First-principles data

| Crystal | Space group | Case | Functional | Remark | Result | expt. |
|---|---|---|---|---|---|---|
| Ge$_2$SbPO | Cm | (100)-plane biaxial strain: -1.5% | GGA-PBEsol | - | strain-induced change in total energy 3.891 meV/atom; ⟨σ$_∥$⟩ (tension positive) -1.916 GPa | - |
| Ni$_2$GeSi | Pmn2$_1$ | - | GGA-PBE | doubtful | average DOS within approximately ±0.2 eV of the Fermi level 0.316 states/eV per atom | - |
| Ni3O4 | Fd-3m | +3% biaxial strain in the (001) plane, other dimensions held | r²SCAN | - | average DOS within approximately ±0.4 eV of the Fermi level 0.680 states/eV per atom; strain-induced change in total energy 23.47 meV/atom; ⟨σ$_∥$⟩ (tension positive) 12.53 GPa | - |
| WS$_2$ | - | freestanding sheet | RPBE | - | ionization energy 5.60 eV | - |
| ScInAl$_2$Se$_6$ | R3 | - | MACE-MPA-0 (machine-learned potential) | - | heat of formation -0.89 eV/atom | - |
| InGa2AlP4 | Cm | - | GGA-PBEsol | - | heat of formation -0.37 eV/atom | - |
| SiGe | Cm | - | GGA-PBEsol | doubtful | conduction-band effective mass 0.27 mₑ | - |
| MoAsI | P-6m2 | - | optB88-vdW | doubtful: it includes the strain energy of another functional's geometry | heat of formation -0.01 eV/atom | - |
| rock-salt CrN | Fm-3m | - | r²SCAN | not the ground state | average DOS within approximately ±0.2 eV of the Fermi level 0.301 states/eV per atom; average electron speed at the Fermi level 2.628 10⁵ m/s; spin polarisation in the vicinity of the Fermi level 72.44 %; highest spin moment of any atom 2.487 μB | ordered moment = 2.4 μB (for Cr, in the orthorhombic phase below the Néel point, by neutron diffraction) |
| SnGeSSe$_3$ | P3m1 | under uniaxial strain of +2% in the [1-100] direction, other dimensions fixed | HSE | - | calculated direct band gap 1.141 eV | - |
| MgZn$_3$S$_4$ | Pmm2 | - | WC | - | calculated direct band gap 2.104 eV | Zn0.75Mg0.25S (alloy, P63mc): band gap = 3.95 eV (film, 300 K, optical transmission) |
| Tm2Ho3Fe2Cd4 | Pbam | - | GGA-PBE | - | volume 23.0 Å3/atom | - |
| NiO | R-3m | [0001] axis strained uniaxially by +1.2% | GGA-PBEsol | doubtful: the k-points may have missed a band edge, or a crossing of bands | conduction-band effective mass 0.90 mₑ | - |
| CuC6 | P6/mmm | - | r²SCAN+rVV10 | - | heat of formation 0.39 eV/atom | - |
| YTl$_3$ | Pm-3m | in the YIn$_3$ lattice | GGA-PBEsol | - | mean NN distance 3.229 Å; avg. NN distance at the Tl site (12 neighbors) 3.229 Å | - |
| GaB$_5$N$_5$P | Amm2 | - | PBE+D3(BJ) | - | mass density 2.935 g/cc; mean NN distance 1.504 Å; unit-cell parameter a 6.525 Å; lattice parameter b 2.689 Å; cell length c 14.49 Å; avg. NN distance at the Ga site (3 neighbors) 1.800 Å | - |